{"formula": "MgSc2Ga2", "sg": "P4/mbm", "xc": "SCAN", "V/N [Å³ per atom]": 19.7, "lab value": "volume = 20.07 Å³/atom (293 K, diffraction)"}
{"formula": "SnGe3Se2Te2", "sg": "C2/m", "xc": "DFT (PBEsol)", "V/N [Å³ per atom]": 24.8}
{"formula": "SnHfS4", "sg": "P-3m1, trigonal", "case": "+2.4% biaxial strain parallel to (0001)", "xc": "DFT-LDA", "V/N [Å³ per atom]": 21.9}
{"formula": "InAl6PAs6", "sg": "Imm2", "xc": "DFT (PBE)", "V/N [Å³ per atom]": 23.9}
{"formula": "ReO3-type tungstia", "xc": "CHGNet 0.3.0 (machine-learned potential)", "V/N [Å³ per atom]": 14.4, "lab value": "WO3 (P21/c): volume = 13.24 Å³/atom (diffraction)"}
{"formula": "iron(II) orthogermanate (Fe2GeO4)", "sg": "Fd-3m, cubic", "xc": "SevenNet-l3i5 (machine-learned potential)", "V/N [Å³ per atom]": 11.1, "lab value": "volume = 10.63 Å³/atom (diffraction)"}
{"formula": "GeSi3", "sg": "C2, monoclinic", "case": "-3% biaxial strain parallel to (001)", "xc": "GFN1-xTB (tight binding)", "V/N [Å³ per atom]": 22.9}
{"formula": "GaIn4Sb5", "sg": "Cm, monoclinic", "case": "-2.4% biaxial strain parallel to (001)", "xc": "DFT (PBE)", "V/N [Å³ per atom]": 34.2}
{"formula": "ZrTiSi4", "sg": "F222", "case": "-0.8% biaxial strain in the (010) plane", "xc": "r2SCAN meta-GGA", "V/N [Å³ per atom]": 15.1}
{"formula": "PdCo2RuSi8", "sg": "Pmmm, orthorhombic", "case": "at a pressure of 4 GPa", "xc": "PET-OMat-S (machine-learned potential)", "V/N [Å³ per atom]": 13.8}
{"formula": "TiSi2O6", "sg": "C2", "case": "+2% uniaxial strain along [010]", "xc": "LAK", "V/N [Å³ per atom]": 14.4}
{"formula": "Zn4Cu4AsP3", "sg": "P-43m, cubic", "case": "-1.5% biaxial strain parallel to (001)", "xc": "DFT (PBE)", "V/N [Å³ per atom]": 15.7}
{"formula": "GeSi5N8", "sg": "I-4, tetragonal", "case": "-0.75% uniaxial strain parallel to [110]", "xc": "GFN1-xTB (tight binding)", "V/N [Å³ per atom]": 10.6}
{"formula": "SrNi2As2", "sg": "I4/mmm", "xc": "PET-OMAD-S (machine-learned potential)", "V/N [Å³ per atom]": 17.2}
{"formula": "Zn2MgS2Se", "sg": "P3m1, trigonal", "xc": "DFT (PBE)", "V/N [Å³ per atom]": 22.3}
{"formula": "Zn3Hg3SeTe5", "sg": "P3m1, trigonal", "xc": "DFT (PBEsol)", "V/N [Å³ per atom]": 30.3}